DD-RSH-CAM with spin-orbit coupling run on BaZnTe2O7 (space group #40) finished: calculated band gap = 5.19 eV
HSE06 run on La2ZnO4 (space group #62) finished: calculated band gap = 4.36 eV
r2SCAN run on Li(C2H3N)(BF4) (space group #14) finished: calculated band gap = 7.73 eV
rev-vdW-DF2 run on Bi4AsTe7 (space group #164) finished: calculated band gap = 0.00 eV
HSE06 run on Hf2(PO4)2(SO4) (space group Pc) finished: calculated band gap = 7.04 eV
DD-r2SCANH with spin-orbit coupling run on BaCaMgP2 (space group #36) finished: calculated band gap = 1.67 eV
HSE06 run on In2Si2O7 (space group C2/m) finished: calculated band gap = 4.72 eV
HSE06 run on Mn4RhS8 (space group #12) finished: calculated band gap = 0.23 eV
HSE06 run on Ga2Sn2Se5 (space group #33) finished: calculated band gap = 1.96 eV
r2SCAN run on TaNi9Sb2 (space group #123) finished: calculated band gap = 0.00 eV
r2SCAN run on white tin (Sn) finished: calculated band gap = 0.00 eV [experimental value: band gap 0 eV (a metal, no gap)]
HSE06 run on LiMnHfSe4 (space group #74) finished: calculated band gap = 0.48 eV
HSE06 run on Hg4BeIn2Te8 (space group I-4m2) finished: calculated band gap = 1.15 eV
G0W0 with spin-orbit coupling run on ZnWN2 (space group #194) finished: calculated band gap = 0.82 eV
HSE06 run on ErAsTe (space group #62) (remark: 4f levels left out) finished: calculated band gap = 0.62 eV
HSE06 run on Ruddlesden–Popper Sr3Ti2O7 finished: calculated band gap = 3.44 eV [experimental value: band gap 3.22 eV (powder, photoelectrochemical photocurrent spectrum)]
HSE06 run on MgBe2Se3 (space group #9) finished: calculated band gap = 3.55 eV
DD-r2SCANH with spin-orbit coupling run on Ga2Sn2S5 (space group #33) finished: calculated band gap = 2.55 eV [experimental value: Ga2Sn2S5 (orthorhombic): band gap 2.14 eV]
DD-r2SCANH with spin-orbit coupling run on Mg2Zr5O12 (space group #2) finished: calculated band gap = 6.65 eV
r2SCAN run on Y3ThMn4Si4 (space group #99) finished: calculated band gap = 0.00 eV
HSE06 run on BaCu2O2 (space group #141) finished: calculated band gap = 2.60 eV
DD-RSH-CAM with spin-orbit coupling run on Ag2ZnSiO4 (space group #7) finished: calculated band gap = 3.64 eV
HSE06 run on LaAsP (space group #14) finished: calculated band gap = 0.33 eV
HSE06 run on GaAlSb2 (space group #115) finished: calculated band gap = 1.07 eV